Calculated properties

HSE06 predicts that HgSTeZn (space group P3m1) has a calculated E_g of 0.50 eV. LDA gives SSe3SnZr (space group P3m1) (under biaxial strain of -1% in the (0001) plane) (remark: doubtful: the k-points may have missed a band edge, or a crossing of bands) a calculated E_g of 0.19 eV. Experimentally, unstrained TiO2 (anatase, I41/amd) has a band gap of 3.2 eV (bulk). GW (G₀W₀@PBE) predicts that anatase TiO2 (space group I41/amd) (-1% biaxial strain in the (001) plane) has a calculated E_g of 3.71 eV. As measured, unstrained CdO3Sn (perovskite) has a band gap of 3.0 eV. PBE predicts that CdO3Sn (space group C2/m) (under biaxial strain of -2.4% in the (001) plane) has a calculated E_g of 0.40 eV. HSE06@PBE gives ZrSiC2 (space group R3m) (+3.6% biaxial strain in the (0001) plane) a calculated E_g of 1.99 eV. GFN1-xTB (tight binding) predicts that ordered Ge0.625Si0.375 (space group P3m1) (biaxially strained by +1.5% in the (0001) plane, cell otherwise fixed) has a calculated E_g of 0.27 eV. r2SCAN gives 2H-LiNbS2 (space group P6_3/mmc) a calculated E_g of 0.84 eV. HSEsol gives a 2D sheet of Te2W (in-plane strain: +2%, biaxial) a calculated E_g of 1.39 eV. When BN (P63/mmc) is measured, the band gap is 6.0 eV (hexagonal (α-BN), approximate). GFN1-xTB (tight binding) gives h-BN a calculated E_g of 3.35 eV. r2SCAN gives Ag2AlCu2 (space group R3m) (under biaxial strain of +1.6% in the (0001) plane) a calculated E_g of 0.00 eV. Measurements on InN (phase not stated) find a band gap of 0.7 eV (298 K, low doping, approximate). WC gives rock-salt InN (space group Fm-3m) (remark: doubtful: the gap is so narrow that the bands may be crossed or inverted) a calculated E_g of 0.03 eV. Experiment gives MnNi3 (Pm-3m) a band gap of 0 eV (ordered fcc, metallic, no gap). WC gives Cu3Au-type MnNi3 a calculated E_g of 0.00 eV. revPBE predicts that Al12CrMoTi2 (space group P4/mmm) (uniaxial [100] strain of +2.25%) has a calculated E_g of 0.00 eV. r2SCAN gives a 2D sheet of CuO2Sn (+1% uniaxial strain along the shortest lattice vector) a calculated E_g of 0.00 eV. revPBE+D3(BJ) gives BrHgPSr (space group Pmm2) (uniaxial [010] strain of +1%) a calculated E_g of 0.38 eV. WC predicts that ZrTaTi2Si4 (space group Pmmm) has a calculated E_g of 0.00 eV. SCAN gives ordered Hg0.5Zn0.5S (space group Cm) (uniaxial [010] strain of +1.5%) a calculated E_g of 0.80 eV. As measured, GaSb (F-43m) has a band gap of 0.67 eV (zincblende, 300 K). B3LYP gives GaSb a calculated E_g of 0.89 eV. PBEsol predicts that In2GaAlO6 (space group R3) (+1.5% biaxial strain in the (11-20) plane, other dimensions held) has a calculated E_g of 1.93 eV. HSE06@PBE gives PbSrSn2O6 (space group P-6m2) a calculated E_g of 4.03 eV. PBE0@PBE predicts that Al4GaN6Y (space group Cm) has a calculated E_g of 4.65 eV. LDA gives CoFe2Ni (space group Pmmm) a calculated E_g of 0.00 eV. PBEsol0 gives ScGaAl2N4 (space group P3m1) a calculated E_g of 4.81 eV. Experimentally, MnBi2Te4 (R-3m) has a band gap of 0.17 eV (single crystal, 30 K, infrared interband onset). PBE+D3(BJ) predicts that MnBi2Te4 (space group R-3m) (remark: not the ground state) has a calculated E_g of 0.32 eV. HSE06@PBE predicts that BiBr12Cs4Nb (space group R-3m) has a calculated E_g of 1.60 eV. PBEsol gives InSbSeTe2 (space group Cm) (remark: doubtful: the gap is so narrow that the bands may be crossed or inverted) a calculated E_g of 0.11 eV. PBEsol gives MnRb2Te2 (space group Ibam) (biaxially strained by -2.25% in the (001) plane, cell otherwise fixed) a calculated E_g of 0.68 eV. In the lab, Si (Ia-3) shows a band gap of 0.03 eV (BC8, direct). r2SCAN predicts that Si-III has a calculated E_g of 0.00 eV. B3LYP gives RbKNb2O6 (space group P4/mmm) (+1.6% uniaxial strain along [001], other dimensions held) a calculated E_g of 3.09 eV. GW (G₀W₀@PBE) gives SSe5 (space group P1) (uniaxial [001] strain of +1%) a calculated E_g of 1.79 eV. HSE06 predicts that Al2BiLaO6 (space group P-3m1) has a calculated E_g of 3.36 eV. Experimentally, Mg0.5Zn0.5O (alloy) has a band gap of 4.5 eV (film). HSE06@PBE predicts that ordered Mg0.5Zn0.5O (space group P3m1) (at a pressure of 4 GPa) has a calculated E_g of 3.69 eV.